* PdNi4(101) surface (space group I4/mmm), 10.1 Å thick: PBEsol avg. NN distance r_NN 2.416 Å, film thickness t from the outermost nuclear positions 9.142 Å, closest atom–atom distance 2.358 Å
* Cu2NiO3 (space group Pmmn), (010) surface, 4.7 Å film: PBEsol (remark: not the ground state; doubtful) maximum atom-resolved spin moment 0.151 Bohr magnetons
* SrLaO4 (space group C2/m): HSE06 (remark: doubtful: this method may have relaxed the cell to another structure than the given one) average DOS within approximately ±0.4 eV of the Fermi level 0.260 states/eV per atom
* Ni5Al (space group P-62m), (10-10) surface, 3.7 Å film: LDA magnetic moment per atom 0.36 Bohr magnetons per atom
* SrSnF6 (space group P312), Pb-for-Sn substitution, 1 out of 6: HSE06 theoretical maximum gap around the Fermi energy 6.618 eV, theoretical energy gap between occupied and unoccupied states 6.618 eV
* ScV2Ga4 (space group I4/mmm), neutral Sc-on-V antisite, 28-atom cell: PBEsol+DMFT largest lasting magnetic moment of any d shell in the paramagnetic regime 0.514 Bohr magnetons, instantaneous d-shell moment (maximum over sites) 1.982 Bohr magnetons
* LaAgOSe (space group P4/nmm), neutral La self-interstitial, calculated in a cell of 32 atoms: r2SCAN-L theoretical maximum gap around the Fermi energy 1.882 eV, theoretical energy gap between occupied and unoccupied states 0.000 eV
* MgLaRh4 (space group F-43m): HSE03 average DOS within approximately ±0.4 eV of the Fermi level 0.726 states/eV per atom
* RhCu3Ga3 (space group P63/m): r²SCAN unit-cell parameter a 7.153 Å, cell parameter along the c axis 4.139 Å, ρ 9.103 g cm⁻³, avg. NN distance r_NN 2.545 Å, closest atom–atom distance 2.527 Å
* Ca6Mg2O (space group Fm-3m): r²SCAN unit-cell parameter a 10.24 Å, ρ 1.886 g cm⁻³, avg. NN distance r_NN 2.720 Å, closest atom–atom distance 2.462 Å
* W2MoSiC4 (space group P3m1), neutral C-site vacancy (next to 1 Mo and 3 Si), calculated in a cell of 32 atoms: HSE06 average DOS within approximately ±0.4 eV of the Fermi level 0.349 states/eV per atom
* Ti3V2C5, (010) film, about 8 Å thick: MVS average DOS within approximately ±0.2 eV of the Fermi level 0.248 states/eV per atom
* VMoN(100) surface (space group P4/nmm), 4.3 Å thick: PBEsol specific surface energy 2.91 J m-2
* LaZnSi (space group I-4m2): PBEsol average DOS within approximately ±0.4 eV of the Fermi level 0.550 states/eV per atom
* Zr3Se4Te2 (space group C2/m), sheet, 2 layers: HSE06+D3(BJ) theoretical band gap 0.40 eV
* MgYAl4 (space group Immm), (100) surface, 11.2 Å film: r²SCAN avg. NN distance r_NN 2.791 Å, film thickness t from the outermost nuclear positions 9.206 Å, closest atom–atom distance 2.658 Å
* ordered Hf0.25Zr0.75S0.25Te1.75 (space group P3m1), neutral Zr-site vacancy (site 2 of 3), supercell size: 48 atoms, reference: pure elements: r2SCAN+D3(BJ) (remark: doubtful: it includes the strain energy of another functional's geometry) E_f 5.54 eV
* HfPd6Ag (space group P4/mmm), Au substituting for Ag, 1 in 4: HSE06 (remark: doubtful: it includes the strain energy of another functional's geometry) substitutional energy -0.21 eV
* magnesium germanium nitride(010) surface (space group P21/c), 9.8 Å thick: r²SCAN theoretical band gap 2.55 eV [experiment: MgGeN2 (Pna21): band gap = 4.28 eV (film, optical transmittance)]
* NbMnPd14 (space group P4/mmm), neutral Pd-site vacancy (site 3 of 5), calculated in a cell of 32 atoms: r²SCAN avg. 1NN radial relaxation around the defect (+ outward, − inward) -0.025 Å, maximum host-atom displacement 0.041 Å
* Ca2Nb4Ir3Pt (space group Amm2): HSE06 E_form -0.53 eV per atom
* SrRuSi2 (space group P21/m), (100) surface, 9.0 Å film: r2SCAN+rVV10 specific surface energy 1.25 J m-2
* Li3LaAs2, (10-10) thin film, ~11 Å thick, outermost Li replaced by Cu: HSE06 EA 4.37 eV
* Zr10MnSb5 (space group C2): r2SCAN+rVV10 average DOS within approximately ±0.4 eV of the Fermi level 0.747 states/eV per atom, spin polarisation near the Fermi level -0.12 %, maximum atom-resolved spin moment 3.672 Bohr magnetons